First-principles data

ZnWO4 (zinc tungsten oxide) in No. 13, Zr substitutional on W, site fraction 1/8 by DFT-r2SCAN → unit-cell edge length a 4.684 Å, b-axis length 5.726 Å, c 4.938 Å, ⟨d_NN⟩ (dopant site, 6-fold coordination) 2.103 Å, relative change in volume per atom 0.752 %
SrCuInS3 in P21/m by DFT-r2SCAN → unit-cell edge length a 8.118 Å, b-axis length 3.915 Å, c 8.476 Å, mass density 4.607 g/cm³, average nearest-neighbor distance ⟨d_NN⟩ 2.540 Å, interaxial angle β in the conventional cell 104.3 degrees
Al6 Cu3 Rh1 in No. 156 by DFT-r2SCAN → unit-cell edge length a 4.140 Å, c 9.965 Å, mass density 5.113 g/cm³, average nearest-neighbor distance ⟨d_NN⟩ 2.463 Å, minimum nearest-neighbour distance 2.424 Å
Ni1 P1 Ti1 in No. 62, Pt substitutional on Ni, site fraction 1/8 by DFT-r2SCAN → unit-cell edge length a 6.081 Å, b-axis length 3.579 Å, c 6.940 Å, ⟨d_NN⟩ (dopant site, 4-fold coordination) 2.396 Å, relative change in volume per atom 2.258 %
Rh3 Sn4 in No. 12 by DFT-r2SCAN → unit-cell edge length a 12.88 Å, b-axis length 4.083 Å, c 5.381 Å, mass density 9.306 g/cm³, average nearest-neighbor distance ⟨d_NN⟩ 2.663 Å, interaxial angle β in the conventional cell 98.81 degrees
Hf4 S5 Se1 Te2 in No. 6 by HSE06+D3 → unit-cell edge length a 8.979 Å, b-axis length 3.719 Å, c 9.188 Å, mass density 6.541 g/cm³, average nearest-neighbor distance ⟨d_NN⟩ 2.586 Å, interaxial angle β in the conventional cell 89.90 degrees
L10 PtHg by DFT-r2SCAN → unit-cell edge length a 3.000 Å, c 3.908 Å, mass density 18.68 g/cm³, average nearest-neighbor distance ⟨d_NN⟩ 2.884 Å, minimum nearest-neighbour distance 2.884 Å; vs experimental value: a = 2.971, c = 3.825 Å (diffraction)
Ru4Rh3Co5 in P3m1 by DFT-PBEsol → unit-cell edge length a 2.630 Å, c 24.58 Å